Crystal  Space group  Case  Functional  Remark  Result  experiment
Ba5Nb4O15  P-3m1  -  r2SCAN  -  calculated smallest direct band-gap energy Eg,dir 3.23 eV  smallest direct gap = 3.9 eV (powder, diffuse reflectance)
Cu2CdTiS4  Pc  -  r2SCAN  -  calculated smallest direct band-gap energy Eg,dir 1.37 eV  -
TiGe3O8  Cmmm  -  HSE06  -  calculated smallest direct band-gap energy Eg,dir 3.78 eV; calculated fundamental gap including spin–orbit effects 3.54 eV; calculated density 5.71 g/cm³; energy relative to competing phases 33 meV per atom  -
Y3Cu2AuTe6  P31m  -  r2SCAN  -  calculated smallest direct band-gap energy Eg,dir 1.08 eV  -
CdZnSiTe4  I-4  -  r2SCAN  -  calculated smallest direct band-gap energy Eg,dir 2.03 eV  -
Na2FeRhO4  P2/m  -  r2SCAN+U  -  calculated smallest direct band-gap energy Eg,dir 1.16 eV  -
YBi2AlO6  R3  -  r2SCAN  -  calculated smallest direct band-gap energy Eg,dir 3.45 eV  -
β′-Mg9Si5  -  -  HSE06  -  calculated smallest direct band-gap energy Eg,dir 0.45 eV  -
MgPtO3  P2_1/c  -  HSE06  -  calculated smallest direct band-gap energy Eg,dir 3.58 eV  -
ZnSnTeO6  P42nm  -  r2SCAN  -  calculated smallest direct band-gap energy Eg,dir 1.55 eV  -
Ba2PrAsS2  I4/mmm  -  HSE06  4f levels left out  calculated smallest direct band-gap energy Eg,dir 0.56 eV  -
Ge5P6  P2_1/m  -  HSE06  -  calculated smallest direct band-gap energy Eg,dir 1.03 eV; calculated density 3.12 g/cm³; energy relative to competing phases 28 meV per atom  -
Sn4O7  P42/m  -  r2SCANh  -  calculated smallest direct band-gap energy Eg,dir 1.81 eV; calculated density 6.70 g/cm³  -
Ba3AlN3  P2_1/c  -  HSE06  -  calculated smallest direct band-gap energy Eg,dir 2.23 eV  -
Cu2Ti3Nb2O12  P2_1/c  -  HSE06  -  calculated smallest direct band-gap energy Eg,dir 2.02 eV; calculated density 4.68 g/cm³; energy relative to competing phases 31 meV per atom  -
In3Se4  C2/m  -  HSE06  -  calculated smallest direct band-gap energy Eg,dir 1.23 eV; calculated fundamental gap including spin–orbit effects 1.09 eV  In3Se4 (phase not stated): optical gap = 0.55 eV (approximate, self-doped n-type)
GeSb2Te  R3m  -  HSE06  -  calculated smallest direct band-gap energy Eg,dir 0.67 eV  -
Rb4Re2O9  P2_1  -  r2SCAN0  -  calculated smallest direct band-gap energy Eg,dir 4.58 eV; calculated density 4.81 g/cm³; energy relative to competing phases 44 meV per atom  -
Hg2ZnS3  Imm2  -  HSE06  -  calculated smallest direct band-gap energy Eg,dir 1.14 eV  -
Ag2Bi4WO10  Pc  -  HSE06  -  calculated smallest direct band-gap energy Eg,dir 2.29 eV  -
AlGeO3  C2/m  -  r2SCAN0  -  calculated smallest direct band-gap energy Eg,dir 7.51 eV; calculated density 4.72 g/cm³; energy relative to competing phases 25 meV per atom  -
scandium borate (ScBO3)  P2_1/c  -  HSE06  -  calculated smallest direct band-gap energy Eg,dir 6.36 eV  -
BiSbF6  Pmn21  -  r2SCAN  -  calculated smallest direct band-gap energy Eg,dir 5.31 eV  -
Na2TaNbO4  P-3m1  -  HSE06  -  calculated smallest direct band-gap energy Eg,dir 2.16 eV  -
BaCd2Zn2Se5  P-4m2  -  HSE06  -  calculated smallest direct band-gap energy Eg,dir 2.21 eV  -
IrSiS  P2_1/c  -  HSE06  -  calculated smallest direct band-gap energy Eg,dir 1.97 eV; calculated fundamental gap including spin–orbit effects 1.78 eV  -
PbBi2Se4  R-3m  no spin  r2SCAN+rVV10  -  calculated smallest direct band-gap energy Eg,dir 0.70 eV  PbBi2Se4 (R-3m): band gap = 0.32 eV
La3O3(BO3)  P-3  -  HSE06  -  calculated smallest direct band-gap energy Eg,dir 4.31 eV; calculated fundamental gap including spin–orbit effects 4.18 eV  -
Rb2In2TeS3  C2/c  -  HSE06  -  calculated smallest direct band-gap energy Eg,dir 2.72 eV  -
Be2GeSiP4  I-4  -  HSE06  -  calculated smallest direct band-gap energy Eg,dir 1.91 eV; calculated fundamental gap including spin–orbit effects 1.54 eV  -
Y2SiO4(CO3)  P-1  -  HSE06  -  calculated smallest direct band-gap energy Eg,dir 6.92 eV; calculated fundamental gap including spin–orbit effects 6.88 eV  -
BaBiO2I  Pnma  -  HSE06+D3  -  calculated smallest direct band-gap energy Eg,dir 4.40 eV; calculated density 7.09 g/cm³; energy relative to competing phases 13 meV per atom  -